Simulation summary

r²SCAN predicts that cubic CoPt3 (space group Pm-3m) has a density of 18.44 g/cm³, an energy above competing phases of -3 meV/atom, a cohesive energy of 5.58 eV/atom and a states at Fermi level of 0.79 per eV per atom.

r²SCAN+rVV10 predicts that monoclinic Li2MgSnSe4 (space group P2/m) has a volume of 21 Å³/atom.

r²SCAN gives a neutral La vacancy in La3Mg2Ag4As6 (space group P31m) a change of the net moment by a vacancy of 0.00 μB.

r²SCAN gives tetragonal RbLaRu4As4 (space group P4/mmm) a volume of 21 Å³/atom.

In experiments on Na2W2O7 (Cmce), the volume is 14.36 Å³/atom (diffraction). r²SCAN gives orthorhombic Na2W2O7 (space group Cmce) a volume of 14 Å³/atom.

r²SCAN predicts that monoclinic Sc2Hf7N10 (space group C2/m) has a density of 10.74 g/cm³, an energy above competing phases of 28 meV/atom, a cohesive energy of 7.25 eV/atom and a states at Fermi level of 0.21 per eV per atom.

r²SCAN gives monoclinic LiCa2Mg2AlN4 (space group P21/c) a computed least direct gap of 3.04 eV.

HSE06, as a correction to r²SCAN predicts that the (01-12) surface plane of rhombohedral AgAlF6 (space group R-3) (atoms: as cut) has an ionisation energy by HSE06 of 11.71 eV and an electron affinity by HSE06 of 8.83 eV.

r²SCAN gives tetragonal KNaRh2Sn5 (space group I4/mcm) a density of 6.17 g/cm³, an energy above competing phases of 90 meV/atom, a cohesive energy of 3.55 eV/atom and a states at Fermi level of 0.28 per eV per atom.

r²SCAN predicts that hexagonal PaAl2 (space group P6/mmm) has a largest atomic moment of 0.44 μB, a magnetisation of 0.00 T, a size of the spin polarisation at Fermi level of 0.00 % and a lead of parallel spins over the best other order of -4 meV per magnetic atom.

GGA-PBEsol gives tetragonal HfZrFe4Si2 (space group P4/mmm) a computed least direct gap of 0.31 eV and a computed band gap with spin-orbit coupling of 0.27 eV.

r²SCAN predicts that trigonal Zr9Be8PbSi8Bi (space group P-3m1) has a computed band gap of 0.0 eV.

r²SCAN gives a neutral Si vacancy in GeSi4 (space group I41/a) a change of the net moment by a vacancy of 0.00 μB.

a learned potential, on a structure that the potential relaxed and DFT didn't predicts that orthorhombic SrTbIr2 (space group Pmmn) has a volume by a learned potential, on a structure that it relaxed and DFT didn't of 25.11 Å³ per atom, a formation energy by a learned potential, on a structure that it relaxed and DFT didn't of -0.384 eV per atom and an energy above rivals by a learned potential, on a structure that it relaxed and DFT didn't of 227 meV per atom.

Experimentally, NaVO3 (β, metamunirite, Pnma) has a density of 2.92 g/cm³ (calculated from unit cell, X-ray). r²SCAN+U predicts that rhombohedral NaVO3 (space group R3m) has a density of 3.73 g/cm³.

r²SCAN+rVV10 predicts that the (001) surface plane of tetragonal BaGeN2 (space group I-42d) has a surface energy of 1.4 J/m2.

r²SCAN predicts that the (100) surface plane of cubic Li3IrH6 (space group Im-3m) has an ionization potential of 5.6 eV.

r²SCAN+rVV10 gives rhombohedral Be4ON2 (space group R3m) a computed band gap of 5.0 eV.

r²SCAN+U gives the neutral V_O defect in hexagonal K2Ni2Si2O7 (space group P63/mcm) a change of the net moment by a vacancy of 0.00 μB.

r²SCAN gives tetragonal Ca4Y2Ni16Si7 (space group I4/mmm) a volume of 14 Å³/atom.

r²SCAN+U gives the (100) surface plane of orthorhombic Ni3Mn3V4O16 (space group C2221) (remark: may be polar) a surface energy of 1.1 J/m2.

r²SCAN+rVV10 gives monoclinic Sr2YS3 (space group C2/m) a shear modulus of 45 GPa and a Young's modulus of 110 GPa.

r²SCAN+rVV10 predicts that triclinic Sr3Sn2Se5 (space group P1) has a formation energy of -1.6 eV/atom.

r²SCAN+rVV10 gives rhombohedral NaSb2Te4 (space group R-3m) a shear modulus of 15 GPa and a Young's modulus of 38 GPa.